As measured, AsS (realgar, P21/c) at ambient pressure has an optical gap of 2.4 eV (photoconductivity). HSE06+D3(BJ) gives cubic AsS (Fm-3m, no. 225) (at p = 4.5 GPa) a computed band-gap energy of 0.00 eV.
r2SCAN gives CrHfCN (Fdd2) a density of states within about 0.4 eV of the Fermi energy of 0.185 states/eV per atom, a spin polarization near the Fermi level of 40.30 %, a highest spin magnetic moment among all atomic sites of 2.488 μ_B and a configurational energy (I-4m2 ordering taken as zero) of -10.62 meV/atom.
Experiment gives GeHfTe4 (Cmc21) at ambient pressure a volume of 29.03 Å³/atom (290 K, diffraction). rev-vdW-DF2 gives orthorhombic GeHfTe4 (Cmc2_1, no. 36) (at p = 1.5 GPa) a volume per atom of 28.0 Å³ per atom.
WC gives trigonal Fe2Mn3Pt (P3m1, no. 156) (remark: not the ground state) a density of states within about 0.2 eV of the Fermi energy of 1.493 states/eV per atom, a spin polarization near the Fermi level of -9.24 % and a highest spin magnetic moment among all atomic sites of 3.238 μ_B.
BLYP predicts that orthorhombic Cd5GaMn2 (Pbam, no. 55) has a density of states within about 0.4 eV of the Fermi energy of 0.547 states/eV per atom, a spin polarization near the Fermi level of -37.88 % and a highest spin magnetic moment among all atomic sites of 3.662 μ_B.
LAK predicts that SrCo2O3 (Cmmm) (remark: doubtful) has a total magnetic moment per atom of 0.34 Bohr magnetons per atom.
HSE06 predicts that tetragonal FIRb (I4/mmm, no. 139) has a volume per atom of 31.3 Å³ per atom.
In experiments on CdS (phase not stated) at ambient pressure, the electron mass is 0.2 m_e (isotropic). PBEsol gives CdS (R3m) (at 4.5 GPa) an electron band mass of 0.13 m_e.
PBEsol predicts that tetragonal C2OsU2 (I4/mmm, no. 139) ((001) biaxial strain, ε∥ = +3.6%, ε⊥ = 0) has a total magnetic moment per atom of 0.10 Bohr magnetons per atom.
PBEsol+DMFT predicts that Mn3FeCo4 (I4/mmm) has a computed band-gap energy of 0.00 eV.
r2SCAN+rVV10 predicts that Sc6SeTe8 (P3m1) (+2% biaxial strain in the (0001) plane, other dimensions held) has a nearest-neighbor distance averaged over all atoms of 2.870 Å, a min. Sc–1NN distance of 2.670 Å and a maximum first-shell Sc–neighbour separation r_max of 3.077 Å.
AM05+U gives cubic CaVO3 (Pm-3m) (on the lattice of SrVO3) a total magnetic moment per atom of 0.20 Bohr magnetons per atom.
AM05 predicts that tetragonal BaO6SnTiZr (P4mm, no. 99) has a volume per atom of 13.9 Å³ per atom.
PBEsol+SOC predicts that trigonal CaMn2P2 (P-3m1, no. 164) has a total magnetic moment per atom of 0.68 Bohr magnetons per atom.
r2SCAN predicts that cubic O3PrV (Pm-3m, no. 221) has a total magnetic moment per atom of 0.80 Bohr magnetons per atom.
HSE06 predicts that rhombohedral LaO3Y (R3, no. 146) has a volume per atom of 15.8 Å³ per atom.
r2SCAN gives trigonal Mg3Pb3SSe5 (P3m1, no. 156) an electron band mass of 0.39 m_e.
LDA predicts that CsKNaSb (P-3m1) has a formation energy from the elements of -0.56 eV per atom.
PBEsol predicts that tetragonal Al2Co2FeRuTi2 (P-4m2, no. 115) has a C33 of 391.0 GPa, a C44 of 127.4 GPa, a Poisson's ratio νH in the Hill approximation of 0.246, a longitudinal wave velocity of the polycrystalline aggregate of 7.331 km s⁻¹, an aggregate shear-wave velocity VS of 4.255 km s⁻¹ and a Debye temperature from elastic constants of 608.6 K.
r2SCAN predicts that cubic AlCu4 (P2_13, no. 198) (+2% (001) biaxial strain) has an optical reflectivity at a wavelength of 589 nm of 66.52 %, an optical constant n at 589 nm of 2.397, a k at 589 nm of 4.135, an optical constant n at 193 nm of 1.090 and a k at 193 nm of 1.742.
MACE-MPA-0 (machine-learned potential) gives orthorhombic CuMn5 (Cmmm, no. 65) a formation energy from the elements of 0.09 eV per atom.
PET-OMat-S+D3(BJ) (machine-learned potential) predicts that trigonal AlBN2 (P3m1, no. 156) has a G_VRH of 141.7 GPa, a VRH Young's modulus of 357.6 GPa, a C11 of 421.5 GPa, a C12 of 166.1 GPa, a C13 of 115.6 GPa and a C33 of 639.9 GPa.
r2SCAN gives orthorhombic As5B6N (Pmm2, no. 25) a hole effective mass (harmonic mean over directions) of 0.228 m_e.
PBEsol predicts that orthorhombic AgHf2 (Cmmm, no. 65) has a wavenumber of the lowest-lying optical phonon at the Brillouin zone centre (negative if imaginary) of 50.74 cm-1.